DFT results

| Compound | Symmetry | System | Method | V/N [Å3/atom] | measured |
|---|---|---|---|---|---|
| EuPtAl2 | Cmcm | - | HSE06 | 21.6 | - |
| Sr3CaAu6Ag2 | F222 | at 2 GPa | CHGNet 0.3.0 (machine-learned potential) | 24.3 | - |
| intermetallic RhCo6Pd | P-6m2 | - | vdW-DF2 | 12.9 | - |
| vanadium cobalt nickel silicide (V4CoNi3Si4) | Pmm2 | P = 8 GPa | r2SCAN | 12.9 | - |
| intermetallic Ba2Ca2ZnCd | Amm2 | - | PBEsol | 38.3 | - |
| YOF | P4/nmm | - | r2SCAN | 11.6 | YOF (R-3m): volume 13.10 Å³/atom (diffraction) |
| Mg4AgAl3 | P4/mmm | - | vdW-DF3-opt1 | 18.7 | - |
| intermetallic V5Mn4Cu | P4/mmm | - | SevenNet-l3i5 (machine-learned potential) | 12.0 | - |
| calcium niobium boride (CaNbB4) | P6/mmm | - | HSE06 | 10.4 | - |
| CuAlSTe | Ama2 | - | MACE-MPA-0 (machine-learned potential) | 23.2 | - |
| titanium indium aluminum oxide (TiIn2AlO6) | R3 | biaxial ε_∥ = -2%, (0001) plane | PBEsol | 10.7 | - |
| gadolinium manganese ruthenium germanide (GdMnRuGe2) | I-4m2 | biaxial ε_∥ = +1%, (001) plane | PBEsol | 17.2 | - |
| GaTeS | P21/c | - | PBEsol | 23.5 | - |
| CClF3 | Cmc21 | at 4 GPa | LDA | 11.8 | - |
| Zr5SSe4Te5 | P3m1 | - | rev-vdW-DF2 | 27.1 | - |
| AgCu2GaTe4 | Pmm2 | - | PBEsol | 26.8 | - |
| intermetallic Nb4Ga3Al | Pmm2 | - | PET-OMat-S (machine-learned potential) | 16.9 | - |
| yttrium indium platinum oxide (YInPt2O7) | Imma | - | HISS | 11.4 | - |
| hexagonal CrSi2 | - | biaxial ε_∥ = +0.75%, (0001) plane | WC | 11.8 | unstrained CrSi2 (P6422): volume 12.02 Å³/atom (diffraction) |
| molybdenum tungsten iron arsenide (MoWFe2As4) | Pm | - | PBEsol | 14.9 | - |
| SnSi4C5 | Cm | - | PET-OMat-S (machine-learned potential) | 11.5 | - |
| indium selenide (InSe) | I4/mmm | biaxial ε_∥ = +1%, (001) plane | OFR2 | 24.7 | - |
| SmMnGe | P4/nmm | - | PBEsol | 19.2 | - |
| HgPb2SSe2 | Cmc2_1 | - | HSE06 | 29.1 | - |